HSE06 predicts that La5Al3Ge3O18 in P-1 has a formation energy of -2.92 eV per atom.

r²SCAN predicts that Y4MgGaSi2 in I4/mcm, tetragonal has a density of 4.42 g/cm³, an energy above competing phases of 27 meV/atom, a cohesive energy of 4.50 eV/atom and a states at Fermi level of 0.77 per eV per atom.

r²SCAN predicts that CeRhAuSi in Cmcm, orthorhombic has a density of 9.83 g/cm³, an energy above competing phases of -15 meV/atom, a cohesive energy of 5.40 eV/atom and a states at Fermi level of 0.60 per eV per atom.

r²SCAN predicts that MgThO3 in Pnma has a volume of 12.3 Å³ per atom.

r²SCAN predicts that Y2Ru3Ir (11-23) in R-3m, rhombohedral has a work function of 3.66 eV.

r2SCAN+rVV10 predicts that Be3SiO in C2/c, monoclinic has a magnetic moment of 0.00 μB per atom.

r²SCAN gives GeSi3O (10-10) in P3, trigonal (remark: may be polar) a surface energy of 1.40 J/m².

r²SCAN gives the (103) surface of K4Li3Tl2Ga3F18 in Immm a surface energy of 0.45 J/m².

r2SCAN+rVV10 gives Y2O2(CN2) in P-3m1, trigonal a bulk modulus of 133 GPa.

r²SCAN gives Ag5Au2In5(SO4)12 (1-10) in P-1, triclinic (remark: perhaps lowered by a distortion) a surface energy of 0.63 J/m².

r²SCAN predicts that Cs2BaMgH6 in Fm-3m, cubic has a density of 3.65 g/cm³, an energy above competing phases of 57 meV/atom and a cohesive energy of 2.28 eV/atom.

r2SCAN+rVV10 predicts that BaPb2TeSe2 in P-3m1, trigonal has a volume of 33.0 Å³ per atom.

r²SCAN predicts that Zr3Ti3BBi2 in P-62m, hexagonal has a shear modulus of 74 GPa and a Young's modulus of 184 GPa.

r2SCAN+rVV10 gives ZrCl3 in C2/m, monoclinic a volume of 25.4 Å³ per atom.

r²SCAN predicts that Re3TcGa2Al2Si4 in P4mm, tetragonal has a formation energy of -0.48 eV per atom.

HSE06 predicts that AgBe2InSe4 in I-4, tetragonal has a computed least direct gap of 2.07 eV, a density of 5.31 g/cm³ and an energy above competing phases of 43 meV/atom.

r2SCAN+rVV10 predicts that NbW2Mo2As4 in P4/m, tetragonal has a magnetic moment of 0.00 μB per atom.

PBEsol predicts that Zr2Al5Ge in Cmmm, orthorhombic has a formation energy of -0.51 eV per atom.

r²SCAN predicts that NbW8 in I4/mmm, tetragonal has a bulk modulus of 303 GPa.

r2SCAN+rVV10 predicts that K2Ge2SiO7 in P-42_1m, tetragonal has a volume of 14.7 Å³ per atom.

HSE06 predicts that EuUO4 in Cmmm, orthorhombic has a computed band gap of 1.45 eV.

r²SCAN predicts that SrCaTi2O6 in Cmcm, orthorhombic has a volume of 11.6 Å³ per atom.

HSE06 predicts that SrMn3InAl7Te16 in P1 (remark: the magnetic order is undecided) has a largest atomic moment of 4.54 μB, a magnetisation of 0.06 T and a lead of parallel spins over the best other order of -2 meV per magnetic atom.

r2SCAN+rVV10 predicts that Sr4Hf3Si(BO3)8 in P-1, triclinic has a volume of 11.5 Å³ per atom.

Experimentally, Zn2SiO4 (Imma) has a volume of 9.90 Å³/atom (diffraction). r²SCAN predicts that Zn2SiO4-V in Imma, orthorhombic has a volume of 9.9 Å³ per atom.

r2SCAN+D4 predicts that BN in Fmm2, orthorhombic has a magnetic moment of 0.00 μB per atom.

r²SCAN predicts that MgZr12CdC6Te4 in P-6, hexagonal has a density of 6.86 g/cm³, a cohesive energy of 6.12 eV/atom and a states at Fermi level of 0.304 per eV per atom.

r2SCAN+rVV10 gives Tl4AlBr3Cl4 in P63 a shear modulus of 7 GPa and a Young's modulus of 17 GPa.

r²SCAN gives the (120) surface of Ni4GeAs in Pmn21 (no spin) a work function of 4.88 eV.

r2SCAN+rVV10 predicts that BeWO4N2 in P6_3mc, hexagonal has a density of 3.97 g/cm³, an energy above competing phases of 48 meV/atom and a cohesive energy of 6.04 eV/atom.

r2SCAN+U, scaled to measurement gives Cd3Sc2Ge3O12 garnet an energy of Mn²⁺'s emission from r2SCAN+U of 2.21 eV.

r²SCAN gives Gd3SiO5N in Cmc2_1, orthorhombic a shear modulus of 68 GPa and a Young's modulus of 176 GPa.